Calculated properties

Formula  Space group  Case  Method  Remark  Result  expt.
H1 La1 O2  P21/m  -1.5% isotropic strain within the (001) plane  r2SCAN meta-GGA  -  cell volume per atom 13.1 A^3/atom  -
La2 Lu1 O6 Y1  Pm  under uniaxial strain of +3% in the [100] direction  DFT (PBE)  -  calculated energy gap 4.09 eV  -
ordered Sb2S1.5Se1.5  P21/m  +1% isotropic strain within the (001) plane  rSCAN  -  directional harmonic mean hole mass ⟨1/mh*⟩⁻¹ 0.905 mₑ  -
N1 Ta1  I41md  +2% isotropic strain within the (001) plane  r2SCAN meta-GGA  doubtful  CBM effective mass 0.54 mₑ  -
ordered Ba0.5Ca0.5HfO3  P4/mmm  keeping the BaSrHf2O6 lattice  rev-vdW-DF2  doubtful  directional harmonic mean hole mass ⟨1/mh*⟩⁻¹ 1.266 mₑ  -
ordered AlP0.6As0.2Sb0.2  R3m  -  PET-OMAD-S (machine-learned potential)  -  θD from elastic constants 392.1 K  -
Ge1 Mg1 O4 Zn1  I212121  uniaxial strain ∥ [010]: +2.4%, transverse dimensions constant  DFT (PBE)  -  strain energy Es 2.412 meV per atom; longitudinal stress in uniaxial tension (+) or compression (−) 2.996 GPa  -
Ag1 Au4 La2 Pb1  R-3m  keeping the La2Au4AgGa lattice  PW91  -  calculated energy gap 0.00 eV  -
ordered In0.5Ga0.5N  P3m1  -  DFT (PBE)  -  cell volume per atom 13.9 A^3/atom  -
LaPtIn  P-62m  -  r2SCAN+SOC  -  electronic density of states near the Fermi level (within about 0.2 eV) 0.671 states/eV per atom  -
matlockite-type BaFCl  P4/nmm  P = 4.5 GPa  r2SCAN meta-GGA  -  CBM effective mass 0.52 mₑ  -
Ga2 In3 N6 Sc1  Cm  -  PET-MAD-S 1.6 (machine-learned potential)  -  lowest optical phonon frequency at Γ (imaginary shown as negative) 91.51 1/cm  -
ordered Sn0.25Si0.75  R3m  uniaxial strain ∥ [0001]: +3%, transverse dimensions constant  GFN1-xTB (tight binding)  -  lowest optical phonon frequency at Γ (imaginary shown as negative) 66.68 1/cm  -
Ge2 Ni1 Pt2  Amm2  P = 2.5 GPa  DFT (PBE)  -  maximum first-shell bond length around germanium 2.725 Å; ΔV/V0 -1.615 %  -
LiI  Fm-3m  -  DFT (PBEsol)  -  calculated density 4.324 g/cc; average nearest-neighbor distance 2.951 Å; lattice parameter a 5.902 Å; average nearest-neighbor distance at the 6-coordinate I site 2.951 Å  density = 4.08 g/cm³ (298 K, Eu-activated), a = 6 Å (rock salt, X-ray diffraction)
In  P63/mmc  -  DFT (PBEsol)  -  lattice parameter a 3.300 Å; lattice parameter c 10.85 Å; calculated density 7.454 g/cc; average nearest-neighbor distance 3.300 Å  In (A6, I4/mmm): density = 7.31 g/cm³ (298 K)
Al1 Cu2 W1  Fm-3m  -  DFT (PBE)  -  magnetic moment per atom 0.00 μB/atom  -
Ge1 I4  P-43m  keeping the SnI4 lattice  r2SCAN+D3(BJ)  -  lowest optical phonon frequency at Γ (imaginary shown as negative) 38.82 1/cm  -
Ca1 F2  P42/mnm  +1.2% isotropic strain within the (001) plane  r2SCAN meta-GGA  -  strain energy Es 0.976 meV per atom; mean biaxial stress (tension positive) 1.274 GPa  -
Bi3 Ca2 Mg4 Sb1  Cm  -  PET-MAD-S 1.6+D3(BJ) (machine-learned potential)  -  K0 37 GPa  -
Ag4 As1 Sb1 Sr1  R3m  under uniaxial strain of -0.8% in the [0001] direction  PET-OMAD-S (machine-learned potential)  -  cell volume per atom 21.1 A^3/atom  -
Ga1 Mn6 Sn1  P-6m2  under uniaxial strain of +0.8% in the [0001] direction  MACE-MPA-0 (machine-learned potential)  -  cell volume per atom 13.4 A^3/atom  -
hexagonal-diamond Ge  P63/mmc  +1.2% biaxial strain in the (0001) plane  SevenNet-l3i5 (machine-learned potential)  -  cell volume per atom 24.3 A^3/atom  unstrained Ge (Fd-3m): volume = 22.64 Å³/atom (298 K, diffraction)
ordered MnS0.5Te0.5  P21/m  -  DFT (PBE)  -  shortest Mn–neighbor distance in the first coordination shell 2.554 Å; maximum first-shell bond length around manganese 2.875 Å  -
ordered Sc0.5Al0.5N  P4/mmm  +1.6% isotropic strain within the (110) plane  GW (G₀W₀@PBEsol)  -  calculated energy gap 1.85 eV  -
ordered Mg0.5Cd0.25Zn0.25O  Cm  -  DFT (PBE)  -  formation energy per atom -1.89 eV/atom  -
CoCu2Sn  P4/mmm  -  DFT (PBEsol)  -  electronic density of states near the Fermi level (within about 0.2 eV) 0.709 states/eV per atom; mean magnitude of the group velocity on the Fermi surface 3.502 10⁵ m/s; near-EF spin polarization 5.22 %; largest on-site spin moment 0.150 Bohr magnetons  -
Al3 As1 Sb2  Cc  -  DFT (PBE)  doubtful: it includes the strain energy of another functional's geometry  configurational energy (Imm2 ordering taken as zero) -2.242 meV per atom  -
Ga2 Ge1 O7 Si1  Cm  keeping the In2GeSiO7 lattice  GW (G₀W₀@PBE)  -  calculated lowest direct band-gap energy E_dir 3.403 eV  -
ordered WGe0.8Si1.2  Cm  -2% isotropic strain within the (001) plane  DFT (PBEsol)  -  maximum first-shell bond length around germanium 2.748 Å; lattice strain Δd/d0 of the (001) planes 0.816 %  -
C1 N5 Nb5 Ti1  P4mm  -  DFT (PBEsol)  -  cell volume per atom 10.4 A^3/atom  -
Al3 As2 P1  Cmc21  -  SCAN  -  directional harmonic mean hole mass ⟨1/mh*⟩⁻¹ 0.365 mₑ  -